Ba1 Cu1 S3 Sc1 [P21/m, No. 11]
functional: HSEsol
formation energy: -1.87 eV per atom

Ba2 Ge4 Ni5 [C2/m, No. 12]
functional: r2SCAN
magnetic moment: 0.00 μB per atom

Rb2AgNiF5 [P4/mmm]
functional: r2SCAN+U
largest atomic moment: 1.73 μB
magnetisation: 0.00 T
lead of parallel spins over the best other order: -30 meV per magnetic atom

MnB2 (manganese diboride) [Pbam, No. 55]
functional: r2SCAN
formation energy: -0.18 eV per atom
measured: MnB2 (P6/mmm): formation enthalpy -63.4 kJ/mol (at 298 K, by high-temperature solution calorimetry)

Li4HfO3F2 [Immm]
functional: HSE06
theoretical band gap: 6.00 eV

Cu1 I6 In1 Rb2 [P1, No. 1]
functional: an optimally tuned hybrid (PBE-based, with a spin-orbit correction)
theoretical excess of the least direct gap over the band gap, by the optimally tuned hybrid: 0.08 eV

F1 Li1 S1 Sr1 [P4/nmm, No. 129]
functional: HSEsol
theoretical least direct gap: 4.60 eV
density: 3.57 g/cm³
energy above competing phases: 40 meV/atom

B11 C1 Rb2 [P4mm, No. 99]
functional: r2SCAN
magnetic moment: 0.00 μB per atom

Ga1 Gd2 Ge1 Li2 [P-6m2, No. 187]
functional: r2SCAN
largest atomic moment: 7.22 μB
magnetisation: 1.39 T
size of the spin polarisation at Fermi level: 42 %
lead of parallel spins over the best other order: 23 meV per magnetic atom

Mg2AlSbSe5 [P3m1]
functional: r2SCAN
density: 4.47 g/cm³
energy above competing phases: 32 meV/atom
cohesive energy: 3.46 eV/atom

delafossite-type CuNbN2
functional: r2SCAN
formation energy: -0.58 eV per atom

Cs3NiCoO5 [P1]
functional: r2SCAN+U
volume: 23.0 Å³ per atom